MACE-MPA-0 (machine-learned potential) gives orthorhombic Fe$_7$Ni (space group Pmmm, No. 47) (-2.25% biaxial strain parallel to (001)) an atomic volume of 11.5 Å³/atom. PBEsol predicts that orthorhombic Pt$_2$Ni (space group Immm, No. 71) (magnetic ordering: ferromagnetic) has an atomic volume of 13.7 Å³/atom. r2SCAN gives SrLi4Ge3 (space group P4/mmm) an atomic volume of 21.0 Å³/atom. PET-OMat-S (machine-learned potential) gives orthorhombic CaMg$_2$CdTe$_3$Se (space group Fmm2, No. 42) an atomic volume of 27.7 Å³/atom. M08-SO predicts that MoO3-II (space group P21/m) (-1.5% uniaxial strain along [100]) has a calculated E$_g$ (direct) of 7.064 eV. In experiments on MoO3 (orthorhombic alpha-MoO3, Pnma), the smallest direct gap is 3.2 eV (nanostructure, diffuse reflectance spectroscopy). PET-MAD-S 1.6 (machine-learned potential) predicts that trigonal CuIF$_6$ (space group P3m1, No. 156) has a Γ-point frequency of the computational cell's topmost phonon branch of 566.1 1/cm and a relative energy vs. R-3 ordering of 39.08 meV atom⁻¹. PBEsol predicts that NbCu2 (space group Immm) has an atomic volume of 13.5 Å³/atom. HSE06 predicts that hexagonal Co$_4$PdNi (space group P-6m2, No. 187) has a density of electronic states g(E) within roughly 0.2 eV on either side of the Fermi level of 0.292 states/eV per atom, a spin polarization around the Fermi energy of -27.86 % and a maximum local spin moment of 2.309 Bohr magnetons.